First-principles data

## SrRuCdH6 (Cm)
rev-vdW-DF2 results
remark: doubtful
CBM effective mass: 0.82 m_e

## TiCo4Pt (F-43m)
r2SCAN+rVV10 results
remark: doubtful: it includes the strain energy of another functional's geometry
formation enthalpy: -0.3 eV per atom

## Cu2AlBSe4 (I-4), +3% uniaxial strain along [001], other dimensions held
PET-MAD-S 1.6 (machine-learned potential) results
lowest Γ-point phonon frequency excluding acoustic modes (imaginary reported as negative): 70.68 1/cm

## SiC (silicon carbide) (C2/m), [100] axis strained by -3.6%, remaining dimensions unchanged
DFT-PBEsol results
strain energy per atom: 19.63 meV/atom
uniaxial stress (tension positive): -16.51 GPa

## Al1 Co1 Ni1 Rh1 (Pmmm)
HISS results
remark: doubtful
ω_max(Γ) of the simulation cell: 333.7 1/cm

## Al3 As3 In1 Sb1 (P3m1)
PET-OMAD-S (machine-learned potential) results
elastic tensor component C44: 25.19 GPa
Poisson's ratio from the Hill-averaged bulk and shear moduli: 0.286
theoretical Vickers hardness (H_v, empirical model): 4.436 GPa
longitudinal wave speed c_L in a polycrystal: 4.732 km/s
polycrystalline transverse sound velocity: 2.590 km/s
Debye temperature derived from elastic moduli: 291.3 K

## Au4 Ge1 Pd4 (I4/mmm)
DFT-r2SCAN results
average DOS within approximately ±0.2 eV of the Fermi level: 0.370 states/eV per atom

## La1 Sr4 (R-3m)
DFT-HSE06 results
remark: without LO-TO splitting
highest-frequency Γ mode without LO–TO splitting: 102 1/cm

## CsCaSb (P4/nmm)
DFT-HSE06 results
CBM effective mass: 0.22 m_e

## Ba4N2FI (R-3m)
r2SCAN+SOC results
calculated E_g^dir: 1.253 eV

## Al2 Mg2 S3 Te2 (P-3m1), ε_biax = -1.6% in the (0001) plane
HSE06+D3 results
calculated E_g^dir: 3.748 eV
strain energy per atom: 4.729 meV/atom
mean biaxial stress (tension positive): -1.991 GPa

## Ba1 Cd1 Mg1 Pd1 (R3m)
optB86b-vdW results
atomic volume: 28 A^3/atom

## Ag2 S4 Ti1 Zn1 (I-4)
MACE-MPA-0 (machine-learned potential) results
atomic volume: 23 A^3/atom

## Mo1 Ti4 (C2/m)
PET-OMAD-S (machine-learned potential) results
lowest Γ-point phonon frequency excluding acoustic modes (imaginary reported as negative): 107.9 1/cm

## Li2 S1 Sn1 Te2 (P3m1)
DFT-PBEsol results
remark: without LO-TO splitting
highest-frequency Γ mode without LO–TO splitting: 282 1/cm

## Ag1 Cu1 Ga2 O4 (P-6m2)
DFT-PBEsol results
atomic volume: 11 A^3/atom

## In3 Sc2 Sr1 (P4/mmm), in the unit cell of CaSc2In3
vdW-DF-cx results
calculated band-gap energy: 0.0 eV

## Cd3 Ge3 S2 Se2 Te2 (Cm)
SG4 results
atomic volume: 22 A^3/atom

## ordered HgS0.8Se0.2 (I-4)
DFT-PBEsol results
elastic tensor component C44: 23.72 GPa
Poisson's ratio from the Hill-averaged bulk and shear moduli: 0.378
longitudinal wave speed c_L in a polycrystal: 3.196 km/s
polycrystalline transverse sound velocity: 1.413 km/s
Debye temperature derived from elastic moduli: 160.3 K

## In1 Ni6 Ta1 (P4/mmm)
DFT-PBEsol results
bulk modulus: 208 GPa

## Br6 F3 Lu1 Y2 (C2/m)
r2SCAN+D3(BJ) results
atomic volume: 28 A^3/atom

## Co3 Pt1 Si4 (R3)
DFT-r2SCAN results
calculated band-gap energy: 0.0 eV

## Cs4Cu4Te3Se (Cm), -4.5% uniaxial strain along [100], other dimensions held
PBEsol+D3 results
strain energy per atom: 6.403 meV/atom
uniaxial stress (tension positive): -1.264 GPa

## C1 Ni1 Y2 Zn1 (P4/mmm)
DFT-HSE06 results
atomic volume: 18 A^3/atom

## Mg1 Se4 Tl2 (P-42m)
PET-OMAD-S (machine-learned potential) results
lowest Γ-point phonon frequency excluding acoustic modes (imaginary reported as negative): 38.35 1/cm
average κ_L at 300 K: 2.486 W/mK
phonon thermal conductivity perpendicular to the c-axis at 300 K: 2.860 W/mK
κ_L along the c axis at 300 K: 1.736 W/mK
lattice thermal conductivity (κ_xx + κ_yy + κ_zz)/3 at 300 K with one isotope per element: 2.509 W/mK

## wolframite-type magnesium tungstate, ε_biax = +0.8% in the (001) plane
r2SCAN+rVV10 results
strain energy per atom: 1.153 meV/atom
mean biaxial stress (tension positive): 2.112 GPa

## tetradymite Bi2Te2S, strained +2.25% in shear between [1-100] and [0001]
evGW0@r2SCAN results
calculated band-gap energy: 0.7 eV
experiment: unstrained Bi2Te2S (R-3m): band gap = 0.22 eV (polycrystal, from the Seebeck coefficient against temperature)

## CdGeO3 ilmenite (R-3)
DFT-PBEsol results
lowest Γ-point phonon frequency excluding acoustic modes (imaginary reported as negative): 107.7 1/cm
relative permittivity ε_r (electronic contribution, averaged over directions): 4.746
static refractive index n(0) averaged over directions: 2.179
linear birefringence (e-ray index minus o-ray index): 0.011

## La2Ga2TeSe3 (Pm)
DFT-r2SCAN results
orientationally averaged effective hole mass (harmonic average): 0.345 m_e
ω_max(Γ) of the simulation cell: 212.6 1/cm
ΔE_mix vs. Pmc21 LaGaSe2 and Pmc21 LaGaTe2: 5.152 meV/atom

## F1 O3 Se1 Y1 (P21/m), -1.5% uniaxial strain parallel to [100]
r2SCAN+D3(BJ)-ATM results
static dielectric constant κ: 8

## As3 Co1 Ni3 Pd2 (Amm2)
DFT-PBEsol results
longitudinal wave speed c_L in a polycrystal: 4.971 km/s
polycrystalline transverse sound velocity: 2.003 km/s
Debye temperature derived from elastic moduli: 288.1 K

## As3 Ga1 In2 (P3m1)
DFT-HSE06 results
atomic volume: 27 A^3/atom